{"compound": "MnCr", "space_group": "Pm3̄m", "method": "r2SCAN meta-GGA", "cell volume per atom [Å³ per atom]": 14}
{"compound": "Ti₂HfScN₅", "space_group": "Cm", "method": "GGA-PBEsol", "cell volume per atom [Å³ per atom]": 11}
{"compound": "Co6Ni16Si7", "space_group": "I4/mmm", "method": "r2SCAN meta-GGA", "cell volume per atom [Å³ per atom]": 11}
{"compound": "MgLiGeSe₃", "space_group": "P3̄1m", "method": "HSEsol", "cell volume per atom [Å³ per atom]": 21}
{"compound": "Ce2HfB6C3", "space_group": "P6/mmm", "method": "r2SCAN meta-GGA", "cell volume per atom [Å³ per atom]": 11}
{"compound": "BaLi₂GeS₄", "space_group": "I4̄2m", "method": "GGA-PBEsol", "cell volume per atom [Å³ per atom]": 22}
{"compound": "Ba₄LiN₃", "space_group": "R3m", "method": "rev-vdW-DF2", "cell volume per atom [Å³ per atom]": 24}
{"compound": "W₂GaLiO₈", "space_group": "P2/c", "method": "r2SCAN meta-GGA", "cell volume per atom [Å³ per atom]": 11}
{"compound": "TaKS₃", "space_group": "P6₃mc", "method": "r²SCAN+rVV10", "cell volume per atom [Å³ per atom]": 25}
{"compound": "ZnMg₃Ca₂P₄", "space_group": "Pm", "method": "r²SCANh", "cell volume per atom [Å³ per atom]": 21}
{"compound": "La2NiVO6", "space_group": "R-3", "method": "r²SCAN+U", "cell volume per atom [Å³ per atom]": 12}
{"compound": "W₂LuLiO₈", "space_group": "C2", "method": "r²SCANh", "cell volume per atom [Å³ per atom]": 12}
{"compound": "NbScEu₂O₆", "space_group": "C2/m", "method": "r2SCAN meta-GGA", "cell volume per atom [Å³ per atom]": 13}
{"compound": "Ni₃Sr", "space_group": "R3̄m", "method": "r2SCAN meta-GGA", "cell volume per atom [Å³ per atom]": 18}
{"compound": "MnO", "space_group": "P63/mmc", "method": "r²SCAN+U+rVV10", "cell volume per atom [Å³ per atom]": 11, "experiment": "MnO (Fm-3m): volume = 11.02 Å³/atom (diffraction)"}
{"compound": "Os₂NiTa", "space_group": "C2/m", "method": "r2SCAN meta-GGA", "cell volume per atom [Å³ per atom]": 14}